{"compound": "NiO6Sr2Ta", "space_group": "I4/m, #87", "method": "HSE06", "theoretical E_g [eV]": 1.17}
{"compound": "LiTl2CuS2", "space_group": "P-4m2", "method": "r2SCAN", "theoretical E_g [eV]": 0.69}
{"compound": "ε-Bi2O3", "method": "HSE06", "theoretical E_g [eV]": 3.27, "measured": "Bi2O3 (δ): band gap 2.75 eV (indirect)"}
{"compound": "GaTiF6", "space_group": "P-1", "method": "r²SCAN+U", "theoretical E_g [eV]": 1.96}
{"compound": "Al2BiLaO6", "space_group": "Imm2, #44", "method": "HSE06", "theoretical E_g [eV]": 4.77}
{"compound": "Cl6ReV", "space_group": "P312, #149", "method": "HSE06", "theoretical E_g [eV]": 2.04}
{"compound": "K2Mn2O3", "space_group": "P21/c, #14", "method": "r2SCAN", "theoretical E_g [eV]": 1.42}
{"compound": "BaMgPtSi2", "space_group": "P4/nmm, #129", "method": "r2SCAN", "theoretical E_g [eV]": 0.00}
{"compound": "As2K2S6Sn", "space_group": "P-3, #147", "method": "HSE06", "theoretical E_g [eV]": 1.93, "measured": "band gap 1.89 eV (powder, diffuse reflectance)"}
{"compound": "FeHSiZr", "space_group": "P4/mmm, #123", "method": "r2SCAN", "theoretical E_g [eV]": 0.00}
{"compound": "NaNbO6PbTc", "space_group": "Cm, #8", "method": "r2SCAN", "theoretical E_g [eV]": 0.47}
{"compound": "PbSb2O6-type CaO6Sb2", "method": "HSE06", "theoretical E_g [eV]": 4.78, "measured": "band gap 3.6 eV (layered structure)"}
{"compound": "AsNaTe2", "space_group": "Cc, #9", "method": "r²SCANh", "theoretical E_g [eV]": 1.24}
{"compound": "Na2Te", "space_group": "Fm-3m, #225", "method": "HSE06", "theoretical E_g [eV]": 2.88}
{"compound": "N4NbSi2", "space_group": "R3m, #160", "method": "r2SCAN", "theoretical E_g [eV]": 0.44}
{"compound": "I3Lu2SbSe3", "space_group": "Cm, #8", "method": "rev-vdW-DF2", "theoretical E_g [eV]": 1.96}
{"compound": "BiGdO8V2", "space_group": "I-4, #82", "method": "r2SCAN", "theoretical E_g [eV]": 2.79, "measured": "BiGdO8V2 (alloy, I41/amd): band gap 2.6 eV (diffuse reflectance)"}
{"compound": "BaLiP7", "space_group": "R3m, #160", "method": "evGW0", "theoretical E_g [eV]": 2.61}
{"compound": "SSc", "space_group": "P63/mmc, #194", "method": "PBE", "theoretical E_g [eV]": 0.00, "measured": "SSc (Fm-3m): band gap 0 eV (metallic, no gap)"}
{"compound": "Ra2AcBiO6", "space_group": "C2/m", "method": "r²SCANh", "theoretical E_g [eV]": 3.42}
{"compound": "B2CdO6Pt", "space_group": "R-3, #148", "method": "HSE06", "theoretical E_g [eV]": 4.14}
{"compound": "Br6OsPb2", "space_group": "P21/c, #14", "method": "r²SCAN+rVV10", "theoretical E_g [eV]": 1.23}
{"compound": "AsLaSc", "space_group": "I4/mmm, #139", "method": "PBE", "theoretical E_g [eV]": 0.00}
{"compound": "CoNiTi4", "space_group": "P4/mmm, #123", "method": "r2SCAN", "theoretical E_g [eV]": 0.00}
{"compound": "Se2Te", "space_group": "P2, #3", "method": "HSE06", "theoretical E_g [eV]": 1.25}
{"compound": "zinc-blende MgSe", "space_group": "F-43m", "method": "HSE06+D3", "theoretical E_g [eV]": 3.81, "measured": "band gap 4.0 eV (zincblende)"}
{"compound": "AlKS2", "space_group": "Pna21, #33", "method": "HSEsol", "theoretical E_g [eV]": 4.77}
{"compound": "Al3LuSe6", "space_group": "C2/m, #12", "method": "HSE06", "theoretical E_g [eV]": 1.77}
{"compound": "BaFeLaO6Pb", "space_group": "P1, #1", "method": "HSE06", "theoretical E_g [eV]": 2.51}
{"compound": "Cl4Ge", "space_group": "P21/c, #14", "method": "HSEsol", "theoretical E_g [eV]": 5.85}
{"compound": "NaO3Sb", "space_group": "Fddd, #70", "method": "HSE06", "theoretical E_g [eV]": 4.28, "measured": "NaO3Sb (ilmenite, R-3): band gap 3.6 eV"}
{"compound": "BKO4Si", "space_group": "C2, #5", "method": "HSE06", "theoretical E_g [eV]": 6.57}